Computed values

When TiNiGe (space group Pnma) is calculated with r2SCAN meta-GGA, the lattice constant a is 6.229 Å, the lattice constant b is 3.724 Å, the lattice constant c is 7.092 Å, the density is 7.235 g/cm³, the mean distance to the nearest neighbour is 2.436 Å and the shortest distance from Ti to its first shell of neighbours is 2.603 Å. Measurements on it find a = 6.244, b = 3.747, c = 7.147 Å (powder, experimental cell quoted from ICSD 53862, on the paper's own axes) and a density of 7.11 g/cm³ (NiTiSi type, 293 K, X-ray density, X-ray diffraction).

We ran r2SCAN meta-GGA on MgLaCu2 (space group Fm-3m) and found that its lattice constant a is 6.876 Å, its density is 5.932 g/cm³, its mean distance to the nearest neighbour is 2.977 Å, its shortest distance from Mg to its first shell of neighbours is 2.977 Å and its longest distance from Mg to its first shell of neighbours is 2.977 Å.

When LiAgAsCl6 (space group C2) is calculated with r2SCAN meta-GGA (remark: doubtful: two programs disagree under PBEsol), the lattice constant a is 6.971 Å, the lattice constant b is 11.48 Å and the lattice constant c is 6.546 Å.

We ran HSE06 hybrid DFT on LiGeN (space group P63mc) and found that its lattice constant a is 2.975 Å, its lattice constant c is 9.356 Å, its density is 4.333 g/cm³ and its mean distance to the nearest neighbour is 2.036 Å.

We ran r2SCAN meta-GGA on ordered Mg0.5Zn0.5La2 (space group P4/mmm) and found that its lattice constant a is 3.927 Å, its lattice constant c is 12.23 Å, its density is 5.679 g/cm³ and its mean distance to the nearest neighbour is 3.323 Å.

We ran r2SCAN+D3(BJ) on alpha-HgS (-0.8% biaxial strain in the (11-20) plane) and found that its lattice constant a is 4.159 Å, its lattice constant c is 9.473 Å, its density is 8.111 g/cm³, its mean distance to the nearest neighbour is 2.381 Å, its shortest distance from S to its first shell of neighbours is 2.380 Å and its longest distance from S to its first shell of neighbours is 2.382 Å. When unstrained HgS (cinnabar, P3121) is measured, the density is 8.19 g/cm³. When unstrained HgS (α, cinnabar, P3121) is measured, a = 4.149, c = 9.495 Å.

We ran r2SCAN+D3(BJ) on ZrTiS4 (space group P-3m1) (-1.5% biaxial strain in the (0001) plane) and found that its lattice constant a is 3.495 Å, its lattice constant c is 11.57 Å, its density is 3.628 g/cm³, its mean distance to the nearest neighbour is 2.482 Å, its shortest distance from Ti to its first shell of neighbours is 2.438 Å and its longest distance from Ti to its first shell of neighbours is 2.438 Å.

We ran r2SCAN+rVV10 on SnZnTe2 (space group P3m1) and found that its lattice constant a is 4.276 Å, its lattice constant c is 16.78 Å, its density is 5.490 g/cm³ and its mean distance to the nearest neighbour is 2.703 Å.

When FrKI2 (space group R-3m) (+3% biaxial strain in the (0001) plane) is calculated with r2SCAN meta-GGA, the lattice constant a is 5.425 Å, the lattice constant c is 25.51 Å, the density is 3.953 g/cm³, the mean distance to the nearest neighbour is 3.716 Å, the shortest distance from K to its first shell of neighbours is 3.640 Å and the longest distance from K to its first shell of neighbours is 3.640 Å.

We ran r2SCAN+rVV10 on Ge2PtS6 (space group C2/m) and found that its lattice constant a is 12.90 Å, its lattice constant b is 3.461 Å, its lattice constant c is 8.304 Å, its density is 4.986 g/cm³, its mean distance to the nearest neighbour is 2.369 Å and its β of the conventional cell is 106.9 °.

When GaS (space group R-3m) (-0.5% uniaxial strain along [0001]) is calculated with r2SCAN+D3(BJ), the lattice constant a is 3.587 Å, the lattice constant c is 23.06 Å, the density is 3.947 g/cm³, the mean distance to the nearest neighbour is 2.328 Å, the shortest distance from S to its first shell of neighbours is 2.328 Å and the longest distance from S to its first shell of neighbours is 2.328 Å. As measured, unstrained GaS (3-layer polytype, R-3m) has a = 3.605, c = 23.45 Å (powder X-ray diffraction). As measured, unstrained GaS (hexagonal, P63/mmc) has a density of 3.75 g/cm³.

When Cs2MgH4 (space group I4/mmm) is calculated with HSE06 hybrid DFT, the lattice constant a is 4.301 Å, the lattice constant c is 14.98 Å, the density is 3.526 g/cm³, the mean distance to the nearest neighbour is 2.316 Å, the shortest distance from Mg to its first shell of neighbours is 1.942 Å and the longest distance from Mg to its first shell of neighbours is 2.151 Å. In the lab, Cs2MgH4 (I4/mmm) shows a = 4.326, c = 14.76 Å (X-ray and neutron powder diffraction at ambient conditions).

When ordered Si0.1Ge0.9 (space group I-4m2) (-1.6% uniaxial strain along [110]) is calculated with HSE06 hybrid DFT, the lattice constant a is 3.978 Å, the lattice constant c is 28.40 Å, the density is 5.038 g/cm³, the mean distance to the nearest neighbour is 2.440 Å, the shortest distance from Ge to its first shell of neighbours is 2.416 Å and the longest distance from Ge to its first shell of neighbours is 2.453 Å.

When ordered Ba0.5Ca0.5As (space group P-6m2) is calculated with r2SCAN meta-GGA, the lattice constant a is 4.777 Å, the lattice constant c is 6.398 Å, the density is 4.299 g/cm³ and the mean distance to the nearest neighbour is 2.866 Å.

When chalcopyrite CuInSe2 (space group I-42d) (+1.6% biaxial strain in the (110) plane) is calculated with r2SCAN meta-GGA, the lattice constant a is 5.812 Å, the lattice constant c is 11.86 Å, the density is 5.579 g/cm³, the mean distance to the nearest neighbour is 2.485 Å, the shortest distance from In to its first shell of neighbours is 2.629 Å and the longest distance from In to its first shell of neighbours is 2.640 Å. Measurements on unstrained CuInSe2 (chalcopyrite, I-42d) find a = 5.782, c = 11.564 Å and a density of 5.77 g/cm³.

We ran r2SCAN meta-GGA on BaZrS3 (space group Cmmm) and found that its lattice constant a is 6.938 Å, its lattice constant b is 14.74 Å, its lattice constant c is 5.000 Å, its density is 4.219 g/cm³ and its mean distance to the nearest neighbour is 2.662 Å.